Computed values

1. ZrAgAl [P-6m2, #187], +0.75% uniaxial deformation along [0001]: GGA-PBEsol volume 18.2 A^3/atom
2. Cd3HgZn2Te6 [P3m1, #156], 0.5 GPa: r²SCAN volume 32.6 A^3/atom
3. Mn2CoSn [F-43m, #216], +2.4% uniaxial deformation along [111]: GGA-PBEsol (remark: doubtful) volume 13.1 A^3/atom
4. CrSnS2 [R-3m, #166]: MACE-MPA-0 (machine-learned potential) (remark: not the ground state) volume 22.0 A^3/atom
5. ordered In0.5Al0.5BP2 [Pm, #6]: GGA-PBEsol volume 16.8 A^3/atom
6. TaN (tantalum nitride) [P6_3/mmc, #194]: MACE-MPA-0 (machine-learned potential) volume 10.9 A^3/atom; vs experimental value: volume = 9.89 Å³/atom (diffraction)
7. MgZr2Rh [P4mm, #99], 6 GPa: MS0 volume 18.5 A^3/atom
8. h-MgO [P63/mmc], +1.5% biaxial strain in the (11-20) plane: r²SCAN volume 11.1 A^3/atom; vs experimental value: unstrained MgO (Fm-3m): volume = 9.34 Å³/atom (diffraction)
9. Zr4InGa [I422]: GGA-PBEsol volume 21.0 A^3/atom
10. ordered Mg0.5Zn0.5Zr2 [P4/mmm, #123]: GGA-PBEsol volume 20.8 A^3/atom
11. ordered In0.375Ga0.625Sb [I-4m2, #119]: GGA-PBEsol volume 30.8 A^3/atom
12. Mg4ZnO5 [I4/mmm], at 3 GPa: PET-OMat-S (machine-learned potential) volume 9.6 A^3/atom
13. HfNbSi [Ima2]: r²SCAN volume 17.3 A^3/atom
14. Mo4GeSn3 [P-43m]: TM volume 27.7 A^3/atom
15. PbSe2 [I4/mcm], at 1.5 GPa: MACE-MPA-0 (machine-learned potential) volume 26.6 A^3/atom
16. Al2ZrO5 [Cmcm, #63], +1% equibiaxial strain in (001): OFR2 volume 11.2 A^3/atom